monoclinic Hg2MgMn2Te5 (Cm), using the MgCd2Hg2Te5 cell parameters
functional: WC
highest spin moment of any atom: 4.546 μB

CoSn (P21/c)
functional: r2SCAN
remark: doubtful: the average over energy may be far from the value at the Fermi level itself, and can even change the other way
DOS near EF (about ±0.4 eV): 0.488 states/eV per atom

rhombohedral B2CaSe6Y (R-3)
functional: SevenNet-0 (machine-learned potential)
atomic volume: 26.9 Å³ per atom

La4H11F (Cm)
functional: r²SCAN-L
remark: doubtful: it includes the strain energy of another functional's geometry
heat of formation: -0.99 eV per atom

B2 TiPd (Pm-3m), at 5 GPa
functional: HSE06
atomic volume: 15.2 Å³ per atom
experimental value: TiPd (Pm-3m) at ambient pressure: volume = 16.08 Å³/atom (diffraction)

tetragonal AuCoTi6 (I4/mmm)
functional: SevenNet-l3i5 (machine-learned potential)
remark: doubtful: it relaxed to a cell whose proportions differ from the given one's by over 8%; without LO-TO splitting
highest-frequency Γ mode without LO–TO splitting: 222 cm⁻¹

tetragonal Ge4InNi3Y2 (P-4m2)
functional: PBEsol
lowest Γ-point phonon frequency excluding acoustic modes (imaginary reported as negative): 57.70 cm⁻¹

monoclinic AgAsKRb (P2_1/m)
functional: HSE06
mass density: 3.978 g/cm3
⟨dNN⟩: 3.014 Å
lattice parameter a: 6.422 Å
unit-cell edge length b: 6.174 Å
c: 6.680 Å
β angle of the conventional unit cell: 104.4 °

cubic GaMn2Nb (Fm-3m)
functional: PBEsol
Debye temperature derived from elastic moduli: 477.3 K

tetragonal N3Sn2Y (I4/mmm)
functional: r2SCAN
atomic volume: 14.4 Å³ per atom

hexagonal InS2Sc (P6_3/mmc)
functional: PET-OMAD-S (machine-learned potential)
atomic volume: 21.4 Å³ per atom

orthorhombic Cl2F3ISi (Cmce), at 1 gigapascals
functional: rVV10
atomic volume: 21.1 Å³ per atom

monoclinic NbS4Ta2 (Pm)
functional: optPBE-vdW
DOS near EF (about ±0.4 eV): 0.428 states/eV per atom

orthorhombic CGeSi5Sn (P222), +3% uniaxial deformation along [001]
functional: PBEsol
DOS near EF (about ±0.2 eV): 0.204 states/eV per atom
E_strain: 5.378 meV per atom
applied uniaxial stress (σ > 0 for tension): 2.893 GPa

orthorhombic HfO5Y2 (Cmcm), biaxial ε∥ = +1.2%, (001) plane
functional: r2SCAN
lattice parameter a: 4.134 Å
unit-cell edge length b: 11.31 Å
c: 10.72 Å
mass density: 5.779 g/cm3
⟨dNN⟩: 2.117 Å
shortest bond length from Hf to its first coordination sphere: 2.015 Å

tetragonal MgRh4TiZn2 (P4/mmm), ordered P4/mmm structure with 67% unlike-atom pairs
functional: r2SCAN
lattice parameter a: 4.235 Å
c: 6.172 Å
mass density: 9.218 g/cm3
⟨dNN⟩: 2.611 Å